Cs₃HF₂ (space group P3̄m1) by r2SCAN => direction-averaged optical dielectric constant 2.464, n∞ (orientational average) 1.570, extraordinary minus ordinary refractive index -0.001
Cs₅CuO₂Te (space group P4/mmm), at 0.5 GPa by r2SCAN+D3(BJ)-ATM (remark: doubtful) => direction-averaged optical dielectric constant 3.565, n∞ (orientational average) 1.888
CdB₂GeO₆ (space group R3̄) by LDA+U => direction-averaged optical dielectric constant 3.735, n∞ (orientational average) 1.933, extraordinary minus ordinary refractive index -0.131
CaAgI₂Br (space group C2) by r2SCAN+D3(BJ) => direction-averaged optical dielectric constant 4.248, n∞ (orientational average) 2.061
ZnHgTi₂O₆ (space group R3), uniaxial [0001] strain of -1.2% by r2SCAN+D3(BJ) => direction-averaged optical dielectric constant 5.846, n∞ (orientational average) 2.418, extraordinary minus ordinary refractive index -0.214
Al₈P₇As (space group F4̄3m) by PBEsol (remark: doubtful) => direction-averaged optical dielectric constant 8.445, lattice thermal conductivity at 300 K, averaged over x, y and z 47.38 W/(m·K), average κL at 300 K (isotopically pure) 47.38 W/(m·K), n∞ (orientational average) 2.906
SrCu₂O₄ (space group Pmna) by PBEsol (remark: doubtful) => direction-averaged optical dielectric constant 7.178, lattice thermal conductivity at 300 K, averaged over x, y and z 8.412 W/(m·K), average κL at 300 K (isotopically pure) 8.464 W/(m·K), n∞ (orientational average) 2.679
K₆B₂Sb₂AsP (space group P1) by r2SCAN => direction-averaged optical dielectric constant 4.519, n∞ (orientational average) 2.126
BeAg₂SiSe₄ (space group I4̄) by r2SCAN => direction-averaged optical dielectric constant 6.875, n∞ (orientational average) 2.622
Ga₃PO₇ (space group R3m) by r2SCAN => direction-averaged optical dielectric constant 3.209, n∞ (orientational average) 1.792, extraordinary minus ordinary refractive index 0.015
K₂In₂Si₃GeO₁₂ (space group P1) by r2SCAN+D3(BJ) => direction-averaged optical dielectric constant 3.010, n∞ (orientational average) 1.735
SrZrO₃ (space group R3̄) by PBEsol => direction-averaged optical dielectric constant 4.070, n∞ (orientational average) 2.018, extraordinary minus ordinary refractive index -0.122
Rb4OSe (space group P4/mmm) by LDA (remark: doubtful) => direction-averaged optical dielectric constant 3.675, n∞ (orientational average) 1.917
GaAl₂BP₄ (space group R3m), under biaxial strain of -1.2% in the (0001) plane by PBEsol (remark: doubtful) => direction-averaged optical dielectric constant 9.660, n∞ (orientational average) 3.108
Sr2TlTaO6 (space group Fm-3m) by r2SCAN+D3(BJ)-ATM => direction-averaged optical dielectric constant 4.458, n∞ (orientational average) 2.111, extraordinary minus ordinary refractive index 0.000
K2Na2GeO4 (space group C2/m) by PBEsol (remark: doubtful) => direction-averaged optical dielectric constant 3.868, n∞ (orientational average) 1.967
K₂ThCu₂S₄ (space group C2/m) by r2SCAN+D3(BJ) (remark: doubtful) => direction-averaged optical dielectric constant 5.331, n∞ (orientational average) 2.309
MgZnSi2P4 (space group I-4) by PBEsol (remark: doubtful) => direction-averaged optical dielectric constant 9.909, lattice thermal conductivity at 300 K, averaged over x, y and z 16.52 W/(m·K), basal-plane (⊥ c) lattice thermal conductivity at T = 300 K 16.81 W/(m·K), c-axis component of the lattice thermal conductivity tensor at 300 K 15.94 W/(m·K), average κL at 300 K (isotopically pure) 17.01 W/(m·K), n∞ (orientational average) 3.148
Ba4P2IBr (space group P2/m) by PBEsol (remark: doubtful) => direction-averaged optical dielectric constant 6.020, n∞ (orientational average) 2.454
AlGa₂AsO₇ (space group Cm) by r2SCAN+D3(BJ) => direction-averaged optical dielectric constant 3.283, n∞ (orientational average) 1.812
Pb₂Zn₂S₃Se (space group R3m) by PBEsol (remark: doubtful) => direction-averaged optical dielectric constant 8.373, n∞ (orientational average) 2.894
ZnCdSSe (space group Cm), under biaxial strain of -0.5% in the (001) plane by PBEsol (remark: doubtful) => direction-averaged optical dielectric constant 6.817, n∞ (orientational average) 2.611
FrBrCl (space group C2/m), at 2 GPa by AK13 => direction-averaged optical dielectric constant 3.188, n∞ (orientational average) 1.785
Rb₂SrCd₂S₄ (space group C2/m) by r2SCAN+D3(BJ)-ATM => direction-averaged optical dielectric constant 4.063, n∞ (orientational average) 2.016
Sr₂CaSbCl₃ (space group P4/mmm) by PBEsol => direction-averaged optical dielectric constant 4.555, n∞ (orientational average) 2.134
Cs₆Au₄BrCl (space group I4/mmm) by r2SCAN+D3(BJ) => direction-averaged optical dielectric constant 4.256, n∞ (orientational average) 2.063, extraordinary minus ordinary refractive index -0.095
SrBiBS4 (space group C2/m) by PBEsol => direction-averaged optical dielectric constant 7.853, n∞ (orientational average) 2.802
Li₂MgGeSeS₃ (space group P1) by PBEsol => direction-averaged optical dielectric constant 4.793, n∞ (orientational average) 2.189
Ag₂BrCl (space group Cmmm), at the lattice parameters of Na₂BrCl by PBEsol (remark: doubtful) => direction-averaged optical dielectric constant 3.841, n∞ (orientational average) 1.960
monoclinic Cu2SiS3 (space group Cc), +2.4% uniaxial strain along [001] by PBEsol (remark: doubtful) => direction-averaged optical dielectric constant 9.642, n∞ (orientational average) 3.105
CaO, at 12 GPa by r2SCAN => direction-averaged optical dielectric constant 3.573, n∞ (orientational average) 1.890, extraordinary minus ordinary refractive index 0.000; vs experiment: CaO (Fm-3m) at ambient pressure: electronic permittivity 3.27; CaO (lime, Fm-3m) at ambient pressure: refractive index 1.84 (average index)
BeZnSe₂ (space group Pmc2₁) by r2SCAN+D3(BJ)-ATM => direction-averaged optical dielectric constant 5.944, n∞ (orientational average) 2.438